Computed values

PET-OMAD-S (machine-learned potential) run on Al5As4Sb [Imm2] finished: atomic volume = 24 Å^3/atom
DFT (PBEsol) run on SnSr2BaO [P4/mmm, #123] finished: atomic volume = 28 Å^3/atom
DFT (LDA) run on BiHgOSe [C2, #5] finished: atomic volume = 21 Å^3/atom
PET-OMat-S (machine-learned potential) run on Ni5Pd [Cmmm, #65] finished: atomic volume = 12 Å^3/atom
optB88-vdW run on ZrHfGe2O8 [Cm, #8] finished: atomic volume = 13 Å^3/atom
DFT (PBEsol) run on Ga3InNAs3 [Pm, #6], biaxially strained by +3% in the (010) plane finished: atomic volume = 21 Å^3/atom
DFT (PBEsol) run on Hg3SSe2 [Cc, #9] finished: atomic volume = 28 Å^3/atom
PET-OMAD-S (machine-learned potential) run on GeSi9 [Imm2, #44] finished: atomic volume = 20 Å^3/atom
optB88-vdW run on CsRbCdZrO4 [I-4] finished: atomic volume = 21 Å^3/atom
HSE06+D3 run on PbAl2Br6 [R3, #146] finished: atomic volume = 36 Å^3/atom
DFT (PBEsol) run on Sc2SeO [R-3m, #166] finished: atomic volume = 15 Å^3/atom
r2SCAN+rVV10 run on AuWSe4 [P2/m, #10] finished: atomic volume = 23 Å^3/atom
DFT (r2SCAN) run on In3PTe2 [I4/mmm, #139] (remark: doubtful: it relaxed to a cell whose proportions differ from the given one's by over 8%) finished: atomic volume = 28 Å^3/atom
PET-OMAD-S (machine-learned potential) run on PbSnMg2S2Se2 [Cm, #8], uniaxial strain ∥ [001]: +1% finished: atomic volume = 23 Å^3/atom
rVV10 run on 3R-niobium diselenide [R3m, #160], uniaxial strain ∥ [11-20]: -1.5% finished: atomic volume = 23 Å^3/atom [observed: unstrained NbSe2 (R3m): volume 21.62 Å³/atom (diffraction)]
hybrid DFT (HSE06) run on ScMnAsO [P4/nmm] finished: atomic volume = 16 Å^3/atom